Q: What does r2SCAN give for FeBe2 (P-62m) (nonmagnetic calculation)?
A: The average volume per atom is 8.7 Å^3/atom.
Experiment gives FeBe2 (P63/mmc) a volume of 8.84 Å³/atom (diffraction).

Q: What does r2SCAN give for ordered Mg0.5Zn0.5Br2 (P21/c)?
A: The shear elastic modulus is 10 GPa and the Young's modulus is 25 GPa.

Task: estimate the HSE06 result for CsCuS2 (Cmcm).
Answer: computed Eg 1.74 eV

Task: estimate the r2SCAN result for GaCrO3 (R3c).
Answer: average volume per atom 9.7 Å^3/atom